How well do first-principles methods describe LaZn2 (Imma)?

### Formation energy
| source | value | notes |
|---|---|---|
| PBE+D3 | -0.334 eV/atom | calculated |
| MACE-MPA-0 (machine-learned potential) | -0.374 eV/atom | calculated |
| PET-OMat-S (machine-learned potential) | -0.38 eV/atom | calculated |
| PBE | -0.371 eV/atom | calculated |
| PBEsol | -0.351 eV/atom | calculated |
| SevenNet-l3i5 (machine-learned potential) | -0.377 eV/atom | calculated |
| the RPA on formation and cohesion (on PBEsol's orbitals) | -0.35 eV/atom | calculated |
| r2SCAN | -0.4 eV/atom | calculated |
| the RPA on formation and cohesion (on r²SCAN's orbitals) | -0.35 eV/atom | calculated |
| measured | -101.1 kJ/mol, or -0.3493 eV/atom | formation enthalpy, powder, 298 K, solution calorimetry in liquid tin |
| measured | -101 kJ/mol, or -0.349 eV per atom | formation enthalpy, give or take 0.061, at 298 K, by solution calorimetry in tin |

### Volume
| source | value | notes |
|---|---|---|
| AM05 | 21.19 Å³/atom | calculated |
| PBE | 22.53 Å³/atom | calculated |
| PBEsol | 21.11 Å³/atom | calculated |
| PET-MAD-S 1.6 (machine-learned potential) | 22.02 Å³/atom | calculated |
| r2SCAN | 22.1 Å³/atom | calculated |
| SevenNet-l3i5 (machine-learned potential) | 22.75 Å³/atom | calculated |
| MACE-MPA-0 (machine-learned potential) | 22.75 Å³/atom | calculated |
| PET-OMat-S (machine-learned potential) | 22.54 Å³/atom | calculated |
| PBE+D3 | 21.61 Å³/atom | calculated |
| measured | 23.00 Å³/atom | diffraction |